Calculated properties

DFT (PBEsol) gives K₂Hg₃Si₂S₈ in C2, monoclinic (in the unit cell of K₂Hg₃Ge₂S₈) a mean electron effective mass of 0.43 electron masses.
hybrid DFT (HSE06) gives K₂Au₂I₃Br₃ in Fmm2, orthorhombic a computed smallest direct gap of 0.910 eV.
MS2 gives AlYO₃ in P3m1, trigonal a computed smallest direct gap of 3.353 eV.
DFT (PBE) predicts that PbCdSe2 in R-3m has an elastic constant C13 of 40.10 GPa, an elastic constant C33 of 78.47 GPa, an elastic constant C44 of 23.92 GPa, a Poisson's ratio (Hill average) of 0.324, a longitudinal speed of sound in a polycrystal of 3.317 km/s and a transverse speed of sound in a polycrystal of 1.694 km/s.
DFT (PBEsol) predicts that CrMn₃Zn₄ in P4/mmm, tetragonal (remark: not the ground state) has a largest spin moment on one atom of 2.876 μB.
mBJ gives antiperovskite Ag₃SI in Pm3̄m, cubic a computed smallest direct gap of 2.208 eV. As measured, Ag3SI (α, Im-3m) has an optical gap of 1.47 eV (298 K, quenched, photoacoustic spectroscopy).
GFN1-xTB (tight binding) predicts that 4H-Ge (sheared by +1.8% between the [11̄00] and [112̄0] axes) (remark: without LO-TO splitting) has a highest zone-center phonon frequency of 229 cm⁻¹. As measured, unstrained Ge (Fd-3m) has a highest zone-centre phonon of 301 cm⁻¹ (Raman spectroscopy).
HSE06@PBE gives HfPtSSe₃ in Pm, monoclinic a computed smallest direct gap of 1.314 eV.
DFT (PBE) predicts that LaAlO3 in I4/mcm (remark: without LO-TO splitting) has a highest zone-center phonon frequency of 730 cm⁻¹.
DFT (PBEsol) predicts that a nanosheet of WRe₂S₃Se₃ (both in-plane lattice constants changed by -1%) has a computed smallest direct gap of 0.447 eV.
PET-OMat-S (machine-learned potential) predicts that TiNbCo4Al2 in Pmm2 has a bulk modulus of 164 GPa.
PET-OMat-S (machine-learned potential) gives zinc blende ZnTe a longitudinal speed of sound in a polycrystal of 3.484 km/s, a transverse speed of sound in a polycrystal of 1.855 km/s and an elastic Debye temperature of 199.6 K. As measured, it has a longitudinal speed of sound of 3.8 km/s (298 K) and a Debye temperature of 220 K.
DFT (PBEsol) predicts that Zn₂SnGeO₆ in R3, rhombohedral (ε_[0001] = -1.5%, uniaxial) has an energy relative to the unstrained cell of 1.731 meV/atom and a uniaxial stress, positive in tension of -3.247 GPa.
DFT (r2SCAN) gives a nanosheet of GeSSe (remark: doubtful) an electron affinity of 5.93 eV.
DFT (PBEsol) predicts that NdLiOS in P4/nmm, tetragonal has a largest spin moment on one atom of 2.844 μB.
DFT (LDA) gives CdCl2-type NiCl2 in R-3m (+1% biaxial strain in the (0001) plane) a lowest optical phonon at the zone centre (negative if imaginary) of 183.3 cm⁻¹.